DFT results

orthorhombic ZrMoIr2Si2 (Pmc21) by r2SCAN => longest distance from Zr to its first shell of neighbours 3.418 Å
tetragonal ordered HgSe0.8Te0.2 (I-4m2) by PET-OMAD-S (machine-learned potential) => energy of formation -0.2 eV/atom
Na2ZnSiO4 (Pc), -2.4% biaxial strain in the (001) plane by revPBE => calculated smallest direct gap 3.893 eV
hexagonal ordered Al0.75In0.25N (P63mc), +2% biaxial strain in the (0001) plane by PBEsol => energy relative to the unstrained cell 10.41 meV/atom, mean in-plane stress, positive in tension 7.098 GPa
In5GaSb6 (C2/m), +2.4% shear strain between [010] and [001] by r2SCAN => energy relative to the unstrained cell 0.683 meV/atom, shear stress 0.307 GPa
rock salt germanium selenide (Fm-3m) by SCAN => volume 22 Å³/atom; vs measured: GeSe (Pnma): volume = 22.57 Å³/atom (diffraction)
cuprite (cuprous oxide), +2.4% biaxial strain in the (111) plane by LAK => calculated band gap 0.8 eV; vs measured: unstrained Cu2O (cuprite, Pn-3m): band gap = 2.17 eV
hexagonal tungsten trisulfide (P6/mmm) by rVV10 (remark: doubtful: it includes the strain energy of another functional's geometry) => energy of formation -0.1 eV/atom
ordered GeSe0.5Te0.5, sheet by rev-vdW-DF2 => electron affinity 3.9 eV
Hf2V3N5 (R-3m), +0.8% biaxial strain in the (0001) plane by LAK => density of states within about 0.2 eV of the Fermi level 0.669 states/eV per atom
tetragonal Ba2ZrTiO6 (P4/mmm) by rigid-ion Morse (force field) => volume 14 Å³/atom
tetragonal ordered Ge0.25Si0.75 (P-4m2) by PET-OMAD-S (machine-learned potential) (remark: without LO-TO splitting) => top optical phonon 483 cm-1; vs measured: Ge0.25Si0.75 (diamond-type random alloy, Fd-3m): highest zone-centre phonon = 502 cm⁻¹ (film, 300 K, Raman scattering)
Mo2SeTe3 (P3m1) by PET-MAD-S 1.6+D3(BJ) (machine-learned potential) => lowest optical phonon at the zone centre (negative if imaginary) 25.93 cm⁻¹
monoclinic SrCrGeO5 (C2/c) by PBE+U => lattice constant a 6.845 Å, lattice constant b 9.149 Å, lattice constant c 7.160 Å, β of the conventional cell 113.5 °
orthorhombic Zr3SiO8 (Amm2) by PW91 (remark: doubtful: it includes the strain energy of another functional's geometry) => energy of formation -3.2 eV/atom
Ba2ZrSnO6 (P4/mmm), on the lattice of Sr2ZrSnO6 by SevenNet-l3i5 (machine-learned potential) => shear modulus (Hill average) 99.79 GPa, Young's modulus (Hill average) 252.4 GPa, elastic constant C11 312.4 GPa, elastic constant C12 133.1 GPa, elastic constant C13 98.21 GPa, elastic constant C33 326.4 GPa
tetragonal ordered Zr0.75Ti0.25O2 (P-4m2), at 10 GPa by PBEsol => volume 10 Å³/atom
Cs2LiSbI6 (Fm-3m), +0.75% biaxial strain in the (001) plane by PBEsol => volume 41 Å³/atom
hexagonal Mn6GaSn (P-6m2), spins alternating (0001) planes by PBEsol (remark: doubtful) => net moment 0.1 μB/atom
monoclinic Cd6ZnSTe6 (Cm) by Stillinger-Weber (force field) => lowest optical phonon at the zone centre (negative if imaginary) 45.61 cm⁻¹
Ba2Zr2Ti3O12 (R-3), +4.5% uniaxial strain along [11-20] by rigid-ion Morse (force field) => energy relative to the unstrained cell 5.551 meV/atom, uniaxial stress, positive in tension 1.502 GPa
triclinic Sc8InGaAl2N12 (P-1), -4.5% biaxial strain in the (001) plane, other dimensions held by r2SCAN => calculated band gap 0.9 eV
tetragonal BaCaHfZrO6 (I-4), +1% biaxial strain in the (100) plane by PBEsol => mean electron mass 1.22 m_e
PdNiSi2 (Pmc21), -0.8% uniaxial strain along [100] by PET-MAD-S 1.6 (machine-learned potential) => energy relative to the unstrained cell 0.213 meV/atom, uniaxial stress, positive in tension -0.641 GPa